Within r²SCAN+rVV10, monoclinic K2Cu2ThS4 (space group C2/m) is found to have a volume of 23 Å³ per atom. Within r2SCAN, Cu2ZnSiTe3S (space group Cm) is found to have a volume of 24 Å³ per atom. As measured, YbBr2 (Pnnm) has a volume of 33.46 Å³/atom (diffraction). orthorhombic ytterbium(II) bromide (space group Pnnm) was studied in r2SCAN, where its volume equals 33 Å³ per atom. LaMoO4 (space group C2/c) was studied in HSE06, where its volume equals 14 Å³ per atom. Within r2SCAN, rhombohedral Sm2Fe4Co13 (space group R3m) is found to have a volume of 13 Å³ per atom. In experiments on La3B2N5 (P21/c), the volume is 13.70 Å³/atom (diffraction). La3B2N5 (space group P21/c) was studied in r2SCAN, where its volume equals 14 Å³ per atom. Within rev-vdW-DF2, monoclinic bismuth diselenide (space group C2/m) is found to have a volume of 28 Å³ per atom. Within r2SCAN, tetragonal TiGaAl2 (space group P4/mmm) is found to have a volume of 15 Å³ per atom. hexagonal WRh5 (space group P-62m) was studied in r2SCAN, where its volume equals 14 Å³ per atom. hexagonal KHgSb (space group P63/mmc) was studied in r²SCAN+rVV10, where its volume equals 33 Å³ per atom. Within r2SCAN, orthorhombic GdRhIn2 (space group Cmcm) is found to have a volume of 22 Å³ per atom. tetragonal NdCo2Ge2 (space group I4/mmm) was studied in r²SCAN+rVV10, where its volume equals 16 Å³ per atom. rhombohedral CuGeAsSe (space group R3m) was studied in HSE06, where its volume equals 22 Å³ per atom. Within r2SCAN, orthorhombic ErFeIr (space group Imma) is found to have a volume of 17 Å³ per atom. Within HSE06+D3, orthorhombic ThRu2P2 (space group Pnma) is found to have a volume of 16 Å³ per atom. orthorhombic ZnInAlO4 (space group Cmcm) was studied in HSE06, where its volume equals 12 Å³ per atom.